Formula  Space group  System  Functional  Remark  Result  experimental value
ScSi2  P6/mmm  -  SCAN  -  density of states within about 0.2 eV of the Fermi level 0.602 states/eV per atom; mean Fermi velocity 6.392 10⁵ m/s  -
Mg2Sn2GeO8  #5  -  r²SCAN+D3(BJ)-ATM  -  lowest optical phonon at the zone centre (negative if imaginary) 137.1 cm⁻¹; mean electronic relative permittivity 3.404; long-wavelength refractive index (mean over directions) 1.845  -
Tl2MnSnSe4  #121  -  PBEsol  doubtful: the result may have an error that comes from the set-up or the analysis  largest spin moment on one atom 4.192 μB  -
Mg4InGaAs2N8  #6  at the lattice parameters of Mg4InGaSb2N8  r2SCAN  -  static permittivity 10.7  -
YCuIn  P63/mmc  on the lattice of ScCuIn  r2SCAN  -  density of states within about 0.2 eV of the Fermi level 0.536 states/eV per atom; Drude plasma energy (mean over directions) 5.509 eV; Drude plasma energy (in the basal plane) 4.381 eV; Drude plasma energy (along c) 7.256 eV; resistivity times mean free path, ρλ (mean over directions) 10.61 10⁻¹⁶ Ω m²; resistivity times mean free path, ρλ (in the basal plane) 16.24 10⁻¹⁶ Ω m²  -
MgZn3Se2Te2  #156  (0001) biaxial strain, ε∥ = -3.6%, ε⊥ = 0  PBEsol  -  calculated band gap 0.66 eV  -
CaAl2Si2-type BaCd2As2  P-3m1  at 1 GPa  mBEEF  -  calculated smallest direct gap 0.766 eV  BaCd2As2 (P-3m1) at ambient pressure: band gap 0.73 eV (powder, photoluminescence)
K2BaTa2O7  #139  pressure: 16 GPa  r2SCAN  -  lowest optical phonon at the zone centre (negative if imaginary) 74.59 cm⁻¹  -